Computed values

When monoclinic HfLi₄GeN₄ in P2₁/m is calculated with DFT-r2SCAN, the magnetic moment is 0.00 μB per atom.
We ran DFT-r2SCAN on orthorhombic FeScH₃ in Cmcm and found that its enthalpy of formation is -0.38 eV atom⁻¹.
When orthorhombic Mn₂CrC₂ in Pnma (NSP calculation) is calculated with DFT-PBE, the enthalpy of formation is -0.05 eV atom⁻¹.
When orthorhombic MgCuYS₃ in Cmcm is calculated with r2SCAN+rVV10, the volume is 17.9 A^3/atom.
We ran DFT-r2SCAN on cubic NaKO in P4̄3m and found that its volume is 17.6 A^3/atom.
We ran DFT-r2SCAN on cubic Co₇FeMn₄Si₄ in P4̄3m and found that its largest local moment is 3.00 μB, its saturation magnetic polarisation Js is 1.28 T and its spin polarization ratio at the Fermi energy (absolute value) is 100 %.
We ran DFT-r2SCAN on Zr3Rh in Cmcm and found that its mass per unit volume is 7.49 g/cm³, its E_coh is 6.07 eV atom⁻¹ and its density of states at the Fermi level is 0.978 per eV per atom. Experimentally, Zr3Rh (amorphous) has a density of 7.56 g/cm³ (melt-spun metallic glass, nominal composition).
When CeFe2B5C in Imm2 is calculated with DFT-PBE, the magnetic moment is 0.00 μB per atom.
When NaCaAgC4 in R3m is calculated with DFT-r2SCAN, the volume is 21.8 A^3/atom.
When monoclinic Hg₃Te₂Se in C2 is calculated with a Pourbaix diagram (r2SCAN+rVV10, with tabulated energies of ions and oxides), the peak proportion of atoms other than oxygen and hydrogen passing into solution or the gas phase in the −0.7 to 0.7 V window at pH 1 is 67 %, the volume of O-bearing solid corrosion products normalised to the parent volume where the parent is least stable in the −0.7 to 0.7 V window at pH 1 is 0.0 and the maximum Pourbaix decomposition energy at pH 1 from −0.7 to 0.7 V is 0.37 eV atom⁻¹.
We ran r2SCAN+U on triclinic ReFeMn₂O₆ in P1 and found that its volume is 11.2 A^3/atom.
When cubic Ru₃ZrC in Pm3̄m is calculated with DFT-r2SCAN, the G is 167 GPa and the Young's modulus E is 417 GPa.
We ran DFT-r2SCAN on tetragonal Ni₃BeS₄ in P4̄m2 (remark: the magnetic order is undecided) and found that its largest local moment is 0.42 μB, its saturation magnetic polarisation Js is 0.00 T, its spin polarization ratio at the Fermi energy (absolute value) is 0.0 % and its magnetic energy difference ΔE = E_other − EFM (lowest-energy other order) is -1 meV per magnetic atom.
When cubic NiCo₂Si in F4̄3m (double counting: fixed, kelvin: 600) is calculated with PBEsol+DMFT at 600 K with a fixed double counting, paramagnetic, the band gap of the paramagnetic state from DMFT is 0.0 eV, the DMFT mass renormalization is 3.8, the linear specific-heat coefficient γ (DMFT, per f.u.) is 109.5 mJ/(mol K²), the largest PM-state long-lived site magnetic moment along one axis calculated with DMFT is 1.4 μB and the max. local √⟨m_z²⟩ (DMFT) is 1.76 μB.
We ran r2SCAN+U fit to orders on Cr2Ta4O13 in C2/m (transition: Néel) and found that its molecular-field Néel point (fit to ordered spin states) is 68 K, its θCW (fit to energies of magnetic configurations) is 68 K and its magnon bandwidth W from a fit to the energies of magnetic configurations is 21 meV.
We ran DFT-r2SCAN on orthorhombic CaBe₂B₂O₆ in Fddd and found that its calculated smallest direct band-gap energy Eg,dir is 6.13 eV.
We ran DFT-r2SCAN on orthorhombic AlPt₂La in Cmcm and found that its volume is 20.6 A^3/atom.
We ran r2SCANh on Ag5CuPt2O8 in C2/m and found that its mass per unit volume is 8.69 g/cm³.
We ran DFT-r2SCAN on Cu3Au3Si in R-3m and found that its magnetic moment is 0.00 μB per atom.
We ran r2SCAN+rVV10 on monoclinic Au₂CuCs₃Sb₂ in C2/m and found that its enthalpy of formation is -0.47 eV atom⁻¹.
We ran r2SCAN+rVV10 on LaSb in P4/mmm and found that its enthalpy of formation is -1.23 eV atom⁻¹. In experiments on LaSb (Fm-3m), the formation enthalpy is -261.1 kJ/mol, or -1.353 eV/atom (300 K, direct-reaction isoperibol calorimetry).
When tetragonal GaCsCl₄ in I4₁/a is calculated with r2SCAN+rVV10, the occupied Cs p-band center is -5.61 eV and the offset of the lower chlorine p-band edge above the upper cesium p-band edge is 2.05 eV.
When monoclinic BiMnO₅P in P2₁/c is calculated with r2SCAN+U, the largest local moment is 4.21 μB, the saturation magnetic polarisation Js is 0.00 T and the magnetic energy difference ΔE = E_other − EFM (lowest-energy other order) is -2 meV per magnetic atom.
We ran r2SCAN+U on orthorhombic NiCs₃Cl₅ in Cmcm and found that its mass per unit volume is 3.68 g/cm³ and its energy relative to competing phases is 49 meV atom⁻¹.